Computed values

Compound; Space group; observed; Functional; Result
SrBi2O6; P-31m; -; HSE06+D3; formation energy per atom -1.4 eV atom⁻¹
KSbSe2; P-1, triclinic; volume = 30.48 Å³/atom (diffraction); B3LYP; atomic volume 36 Å^3/atom